Simulation summary

1. Ce2Rb2S6U (C2/m, monoclinic): DFT-HSE06 calculated direct band gap 2.74 eV
2. Tl3NbBr2F6 (P-3m1): DFT-r2SCAN density of states effective mass for electrons 26 m₀, electron effective density of states (Nc) at 300 K 3.2e+21 cm⁻³, energy of the next conduction band above the lowest one 0.00 eV, effective mass of holes 0.49 m₀, mh* (DOS) 0.49 m₀, effective DOS Nv (T = 300 K) 8.6e+18 cm⁻³
3. MnO6RuSn (P4_2nm, tetragonal): r2SCAN+U ΔEf -1.66 eV atom⁻¹
4. IrRu2 (C2/m, monoclinic): DFT-r2SCAN total DOS at the Fermi energy calculated with SOC 0.79 per eV per atom, cohesive energy per atom with spin-orbit coupling (SOC) 6.25 eV atom⁻¹
5. FrSO3F (P21/c): DFT-r2SCAN nearest-neighbour S–O distance 1.44 Å, nearest-neighbour S–F distance 1.62 Å, nearest-neighbour Fr–O distance 3.22 Å
6. PPb3Zr5 (P6_3/mcm, hexagonal): DFT-r2SCAN total DOS at the Fermi energy calculated with SOC 0.48 per eV per atom
7. petedunnite (CaO6Si2Zn): DFT-r2SCAN bandgap pressure coefficient αP 34.2 meV/GPa, calculated band gap volume deformation potential -3.85 eV, calculated direct-gap volume deformation potential aV -4.18 eV, bulk modulus of elasticity 112 GPa [measured: bulk modulus 109.6 GPa (single crystal, high-pressure single-crystal X-ray diffraction)]
8. C2H5N5 (P2_1/c, monoclinic): DFT-HSE06 calculated direct band gap 5.36 eV, calculated band-gap energy (incl. SOC) 5.22 eV
9. AgGeLi4 (Cmcm, orthorhombic): DFT-r2SCAN n(Ag 4d) per atom summed over filled states 9.8, EF-referenced center of mass of the occupied Ag 4d partial DOS -5.10 eV, n(Ge 4s) per atom summed over filled states 1.6, EF-referenced center of mass of the occupied Ge 4s partial DOS -8.30 eV, n(Ge 4p) per atom summed over filled states 4.0, EF-referenced center of mass of the occupied Ge 4p partial DOS -2.03 eV
10. NiB (nickel monoboride) (I4_1/amd, tetragonal): DFT-r2SCAN reflectance dip wavelength 720 nm, reflectance at the dip 49 %
11. CuGaPdSc (F-43m, cubic): DFT-r2SCAN lightness in the CIE L*a*b* color space 75, redness (a*) 12, b* (CIELAB color) 20, C* (CIELAB color) 24
12. Cu2PdPt9 (P4/mmm, tetragonal): DFT-r2SCAN DOS(EF) 0.89 per eV per atom
13. NH4C2HO4 (P2_1/c, monoclinic): r2SCAN+rVV10 shifted to the HSE06 gap index of refraction at 589 nm for light polarized 40° from the c-axis 1.42, refractive index at 589 nm in a direction 49° from the a axis 1.58, refractive index along the b axis at 589 nm 1.71
14. AgAu2CuMg2Zr2 (P-4m2, tetragonal): DFT-r2SCAN plasma frequency ωp 3.99 eV, square root of the mean-square Fermi velocity 5.16 ×10⁵ m/s, ρλ 16.8 ×10⁻¹⁶ Ω m², lowest free-carrier plasma energy 3.87 eV, plasma frequency along the direction where it is highest 4.04 eV, product of bulk resistivity and mean free path (ρ0λ) along the optimal axis 16.5 ×10⁻¹⁶ Ω m²
15. LaMoBO6 (P21): DFT-HSE06 calculated band gap 5.11 eV
16. Rb(H2S)(SH) (P-1): r2SCAN+rVV10 density of states effective mass for electrons 0.38 m₀, electron effective density of states (Nc) at 300 K 5.9e+18 cm⁻³, energy of the next conduction band above the lowest one 0.56 eV, effective mass of holes 4.3 m₀, mh* (DOS) 8.7 m₀, effective DOS Nv (T = 300 K) 6.4e+20 cm⁻³
17. NbF5 (niobium pentafluoride) (C2/m, monoclinic): r2SCAN+rVV10 density of states effective mass for electrons 6.7 m₀, electron effective density of states (Nc) at 300 K 4.3e+20 cm⁻³, energy of the next conduction band above the lowest one 0.26 eV, effective mass of holes 35 m₀, mh* (DOS) 33 m₀, effective DOS Nv (T = 300 K) 4.9e+21 cm⁻³
18. La3Rh4Ge4 (Immm): DFT-r2SCAN reflectance at 450 nm 46 %, reflectance at 550 nm 43 %, reflectance at 633 nm 47 %, reflectance at 650 nm 49 %
19. CoIrSn2Ta2 (Pm, monoclinic): r2SCAN shifted to the HSE06 gap refractive index along the b axis at 589 nm 5.52, refractive index at 589 nm in a direction 16° from the a axis 5.59, index of refraction at 589 nm for light polarized 26° from the c-axis 5.66
20. Na3La2YSe6 (C2/m): r2SCAN+rVV10 shifted to the HSE06 gap zero-frequency electronic refractive index 2.36, clamped-ion dielectric permittivity ε(∞) 5.55, RI at 589 nm 2.52, double refraction at long wavelengths 0.127, Δn at 589 nm 0.166, reciprocal dispersive power 10
21. O6Ra3Se (R-3, rhombohedral): DFT-r2SCAN effective mass of electrons 0.39 m₀
22. C24H18BrCo2KO8 (P-1, triclinic): r2SCAN+rVV10 average K Bader charge 0.91 e, average Co Bader charge 0.80 e, average H Bader charge 0.20 e, average C Bader charge 0.20 e, average O Bader charge -1.25 e, average Br Bader charge -0.78 e
23. CuMgMn3O8 (Cm, monoclinic): r2SCAN+U calculated band gap 1.10 eV
24. FrNiNbO2F4 (C2): r2SCAN+U n(Ni 3d) per atom summed over filled states 8.1, DOS-weighted average of E − E_VBM over occupied Ni 3d states -1.78 eV, n(Nb 4d) per atom summed over filled states 2.4, DOS-weighted average of E − E_VBM over occupied Nb 4d states -3.75 eV, n(O 2p) per atom summed over filled states 4.8, DOS-weighted average of E − E_VBM over occupied O 2p states -2.02 eV